Computed values

At the HSE06@PBE level, GeSiN2O (Cm, monoclinic) (-1.5% equibiaxial strain in (001), other strain components zero) shows a calculated energy band gap of 5.38 eV.
According to DFT-PBEsol, Cd3In2O6 (Cm, monoclinic) (lattice fixed to that of Cd3Ga2O6) has a calculated energy band gap of 0.00 eV.
According to HSE06@PBE, Ga5AlP6 (P3m1, trigonal) (shear strain of +4.5% between the [0001] and [1-100] directions) has a calculated energy band gap of 1.88 eV.
According to DFT-PBEsol, MnP-type NiSi (Pnma) (-1.5% biaxial strain in the (100) plane) has a calculated energy band gap of 0.00 eV. When unstrained NiSi (Pnma) is measured, the band gap is 0 eV (metallic, no gap).
According to HSEsol, a sheet of BiSbSeTe2 (-1% in-plane biaxial strain) has a calculated energy band gap of 1.16 eV.
According to PBE0@PBE, a sheet of Bi2Te2Se has a calculated energy band gap of 1.90 eV.
At the HSE06@PBE level, Zn4S3Se (P3m1) shows a calculated energy band gap of 2.73 eV.
According to HSE06@PBE, 3R-GaSe has a calculated energy band gap of 1.40 eV. In experiments on it, the band gap is 2.1 eV (Photoluminescence).
According to DFT-r2SCAN, Co3NiSi8 (Cmmm) (+1% uniaxial strain along [010]) has a calculated energy band gap of 0.00 eV.
According to DFT-HSE06, cubic BaTiO3 has a calculated energy band gap of 3.19 eV. Measurements on it find a band gap of 3.41 eV (thermal gap from high-temperature equilibrium conductivity (above 600 C), conductivity minimum vs PO2).
At the LAK level, TaWC2 (P4/mmm) shows a calculated energy band gap of 0.00 eV.
At the r²SCAN+rVV10 level, cubic CdSe (F-43m, cubic) shows a calculated energy band gap of 1.00 eV. Measurements on it find a band gap of 1.7 eV (zincblende, 300 K).
At the DFT-PBEsol level, NbMoTi2Si4 (Pmm2, orthorhombic) shows a calculated energy band gap of 0.00 eV.
According to PBE+SOC, MgSi2 (P-3m1, trigonal) has a calculated energy band gap of 0.00 eV.
At the DFT-PBE level, NiO (R-3m) (+5.4% shear strain between [11-20] and [1-100]) (remark: doubtful) shows a calculated energy band gap of 0.86 eV. Experimentally, unstrained NiO (R-3m) has a band gap of 4.0 eV (powder, O K-edge x-ray emission and absorption).
According to DFT (LDA), a sheet of Hf2ZrS2Se4 has a calculated energy band gap of 0.54 eV.
At the DFT-HSE06 level, a sheet of MoTe2 shows a calculated energy band gap of 1.60 eV.
At the PBE0 level, BAlAsBi (P3m1, trigonal) (lattice fixed to that of BAlAsSb) shows a calculated energy band gap of 1.43 eV.
At the DFT (LDA) level, c-BP (+2.4% biaxial strain parallel to (110)) shows a calculated energy band gap of 0.97 eV. Measurements on unstrained BP (F-43m) find a band gap of 2.1 eV.
According to DFT-PBEsol, HfTiO4 (Pmmm) has a calculated energy band gap of 1.89 eV. In the lab, HfTiO4 (orthorhombic, Pbcn) shows an optical gap of 3.42 eV (film, annealed, indirect allowed transition, XPS Hf:Ti 0.38:0.62, optical absorption).
According to DFT-PBEsol, Zr2Rh4AlAs (R-3m) (on the lattice of Zr2Rh4AlSb) has a calculated energy band gap of 0.00 eV.
At the DFT-HSE06 level, zinc-blende SiGe (F-43m, cubic) (+1.5% equibiaxial strain in (001), other strain components zero) shows a calculated energy band gap of 1.06 eV. In experiments on Si0.5Ge0.5 (alloy, amorphous), the optical gap is 1.43 eV (film, hydrogenated a-Si,Ge:H, about 50 at.% Ge, magnetron sputtered, Tauc plot).
According to GW (G0W0@PBE), t-ZrO2 (uniaxial [110] strain of +1%) has a calculated energy band gap of 5.44 eV. Measurements on unstrained ZrO2 (tetragonal, P42/nmc) find a band gap of 5.8 eV.
According to HSEsol, MgSiN2 (P3m1, trigonal) has a calculated energy band gap of 2.72 eV. Experiment gives MgSiN2 (Pna21) a band gap of 5.6 eV (X-ray emission and absorption).
At the DFT-PBE level, ZrTiNbN3 (Imm2, orthorhombic) shows a calculated energy band gap of 0.00 eV.
At the HSE06@PBE level, a sheet of Bi2AsSb3Se4Te5 (uniaxial Δa/a_0 = +2.4%, with a the shortest lattice vector) shows a calculated energy band gap of 0.85 eV.
According to GW (G0W0@PBE), half-Heusler TaFeSb (F-43m, cubic) has a calculated energy band gap of 0.66 eV. In the lab, it shows a band gap of 0.53 eV (room-temperature FTIR reflectance).
According to PBE+D3(BJ), Sb2SSeI2 (Pmn2_1, orthorhombic) (uniaxial [010] strain of +2.4%) has a calculated energy band gap of 1.44 eV.
At the PBE0@PBE level, Mg2CdZnO4 (Pm) (-1% biaxial strain in the (001) plane) shows a calculated energy band gap of 3.52 eV.
According to PBE0, HfZrSi2S8 (I-4m2, tetragonal) has a calculated energy band gap of 3.30 eV.
At the PBE0 level, RbBa2PCl2 (P-6m2) shows a calculated energy band gap of 2.63 eV.
According to PBE+U, 2H-CuGaO2 (P63/mmc) has a calculated energy band gap of 0.90 eV. Experiment gives CuGaO2 (delafossite) an optical gap of 3.6 eV (direct absorption edge).